Computed values

Li$_2$AuCl (No. 225) by EV93 (remark: doubtful) → mean electronic relative permittivity 6.842, long-wavelength refractive index (mean over directions) 2.616
rubidium hexachlorohafnate (No. 148) by SG4 → mean electronic relative permittivity 2.842, long-wavelength refractive index (mean over directions) 1.686, birefringence (extraordinary less ordinary index) 0.000
Na$_2$PdO$_3$ (No. 12) by SOGGA11 → mean electronic relative permittivity 5.380, long-wavelength refractive index (mean over directions) 2.319
BaPbNb$_2$N$_2$O$_4$ (No. 107) by BLYP → mean electronic relative permittivity 6.437, long-wavelength refractive index (mean over directions) 2.537
Mg$_2$ZnC$_3$N$_6$ (No. 12) by PBEsol (remark: doubtful: it relaxed to a cell whose proportions differ from the given one's by over 8%) → mean electronic relative permittivity 3.858, mean lattice thermal conductivity at 300 K 6.827 W/(m K), mean lattice thermal conductivity at 300 K with a single isotope of each element 6.867 W/(m K), long-wavelength refractive index (mean over directions) 1.964
Ga$_4$Al$_2$As$_5$P (No. 8) by PBEsol (remark: doubtful) → mean electronic relative permittivity 11.31, long-wavelength refractive index (mean over directions) 3.363
Na$_2$In$_3$Cl$_5$ (No. 12) by PBEsol → mean electronic relative permittivity 4.838, long-wavelength refractive index (mean over directions) 2.200
thallium iodate (No. 160) by PBEsol → mean electronic relative permittivity 5.132, long-wavelength refractive index (mean over directions) 2.265, birefringence (extraordinary less ordinary index) -0.187 [observed: TlIO3 (phase not stated): refractive index = 1.96 (at 1064 nm, in the basal plane, 298 K)]
β-TaNO (P21/c) by r2SCAN → mean electronic relative permittivity 7.896, long-wavelength refractive index (mean over directions) 2.810
K4Au4Se3S (Pm) by r2SCAN → mean electronic relative permittivity 4.119, long-wavelength refractive index (mean over directions) 2.030
calcium tellurate (No. 13), on the lattice of CaWO4 by GAM → mean electronic relative permittivity 3.675, long-wavelength refractive index (mean over directions) 1.917
ordered Rb$_{1.5}$K$_{0.5}$S (No. 115) by r2SCAN → mean electronic relative permittivity 2.970, long-wavelength refractive index (mean over directions) 1.723, birefringence (extraordinary less ordinary index) 0.001
TlInTi$_2$O$_7$ (No. 5) by N12 → mean electronic relative permittivity 4.912, long-wavelength refractive index (mean over directions) 2.216
ordered KSe$_{0.5}$S$_{0.5}$ (No. 186) by r2SCAN → mean electronic relative permittivity 3.373, long-wavelength refractive index (mean over directions) 1.837
PdPbF$_6$ (No. 166) by r2SCAN → mean electronic relative permittivity 3.622, long-wavelength refractive index (mean over directions) 1.903
Bi$_2$In$_2$SO$_5$ (No. 1) by r2SCAN → mean electronic relative permittivity 6.177, long-wavelength refractive index (mean over directions) 2.485
Ga2STe2 (Imm2), at 4 GPa by PBEsol (remark: doubtful) → mean electronic relative permittivity 10.96, long-wavelength refractive index (mean over directions) 3.310
Mg$_2$Zn$_4$Se$_4$STe (No. 1) by r2SCAN → mean electronic relative permittivity 5.660, long-wavelength refractive index (mean over directions) 2.379
Fr$_2$CsI$_3$Cl$_6$ (No. 12) by PBEsol → mean electronic relative permittivity 3.587, long-wavelength refractive index (mean over directions) 1.894
dibismuth triselenide (No. 11), -4.5% biaxial strain in the (100) plane by PBEsol (remark: doubtful) → mean electronic relative permittivity 16.84, long-wavelength refractive index (mean over directions) 4.104 [observed: unstrained Bi2Se3 (R-3m): electronic permittivity = 29 (single crystal, in the basal plane, infrared optics)]
Li$_2$SrGeSe$_2$S$_2$ (No. 42) by EV93 → mean electronic relative permittivity 4.894, long-wavelength refractive index (mean over directions) 2.212
CdZn$_2$Te$_3$ (No. 36) by PBEsol (remark: doubtful) → mean electronic relative permittivity 8.770, mean lattice thermal conductivity at 300 K 5.409 W/(m K), mean lattice thermal conductivity at 300 K with a single isotope of each element 5.510 W/(m K), long-wavelength refractive index (mean over directions) 2.962
BaCu$_2$SiSe$_2$Te$_2$ (No. 5) by PBEsol (remark: doubtful) → mean electronic relative permittivity 9.636, long-wavelength refractive index (mean over directions) 3.104
Sr5SSe4 (I4/mmm), at 4 GPa by r2SCAN+D4 → mean electronic relative permittivity 4.768, long-wavelength refractive index (mean over directions) 2.184, birefringence (extraordinary less ordinary index) -0.002
Rb2Hg2TeSe (C2/m) by PBEsol → mean electronic relative permittivity 5.093, long-wavelength refractive index (mean over directions) 2.257
dilithium metasilicate (No. 9) by r2SCAN+D3(BJ)-ATM → mean electronic relative permittivity 2.576, long-wavelength refractive index (mean over directions) 1.605 [observed: Li2SiO3 (amorphous): refractive index = 1.559 (at 589 nm, glass)]
Tl2CdF4 (I4/mmm), on the lattice of Tl2ZnF4 by EV93 → mean electronic relative permittivity 3.418, long-wavelength refractive index (mean over directions) 1.849, birefringence (extraordinary less ordinary index) 0.008
YScAg2S4 (Cmm2) by PBEsol (remark: doubtful) → mean electronic relative permittivity 9.466, long-wavelength refractive index (mean over directions) 3.077
NaAlSnTe$_4$ (No. 82) by PBEsol (remark: doubtful) → mean electronic relative permittivity 7.857, long-wavelength refractive index (mean over directions) 2.803
Na$_2$HgSe$_2$ (No. 139), +0.8% biaxial strain in the (001) plane by r2SCAN → mean electronic relative permittivity 4.102, long-wavelength refractive index (mean over directions) 2.025
LiMgP (No. 186) by HLE16 → mean electronic relative permittivity 6.204, long-wavelength refractive index (mean over directions) 2.491, birefringence (extraordinary less ordinary index) 0.039
AgNaSn2Cl6 (R3) by SG4 (remark: doubtful) → mean electronic relative permittivity 3.552, long-wavelength refractive index (mean over directions) 1.885, birefringence (extraordinary less ordinary index) -0.043